DFT results

Compound & Space group & Case & Theory & Calculated smallest direct gap [eV] & observed \\
\hline
alpha-GaHO2 & No. 62 & - & HSE06@PBE & 5.381 & GaHO2 (α, Pnma): optical gap = 5.27 eV (direct allowed transition, sol-gel dip-coated film on quartz, UV-VIS absorption) \\
lead metastannate & No. 38 & under biaxial strain of +2.25% in the (010) plane & GW (G₀W₀@PBE) & 2.332 & unstrained PbSnO3 (Fd-3m): band gap = 2.8 eV (powder, UV-vis diffuse reflectance) \\
hafnium germanate & No. 65 & [001], [100] shear strain component = +1.8% & HSEsol & 3.194 & - \\
SnSiO4 & Cmmm & +2.4% biaxial strain in the (001) plane, other dimensions held & GW (G₀W₀@PBE) & 3.492 & - \\
fluorite calcium difluoride & - & - & GW (G₀W₀@PBE) & 10.71 & smallest direct gap = 12.1 eV (far-UV reflectance) \\
Al2AsGaSb2 & No. 44 & 1.5 GPa & PBEsol & 0.600 & - \\
Bi2O4RbTl & No. 5 & -2% uniaxial strain parallel to [100] & HSE06@PBE & 3.283 & - \\
ScGaAl2N4 & Cm & -4.5% uniaxial strain along [010] & HSE06 & 4.571 & - \\
indium(II) telluride & No. 160 & - & HSE06@PBE & 0.848 & InTe (tetragonal TlSe-type, I4/mcm): band gap = 0.4 eV (77 K, scanning tunnelling spectroscopy) \\
BeCd3S6Zn2 & No. 156 & - & HSE06@PBE & 2.483 & - \\
Cl6Cs2PbSr & No. 123 & same cell size and shape as Cs2BaPbCl6 & HSE06@PBE & 3.712 & - \\
CdS2Zn & No. 115 & under biaxial strain of +1% in the (110) plane, other dimensions fixed & GLLB-SC & 2.517 & - \\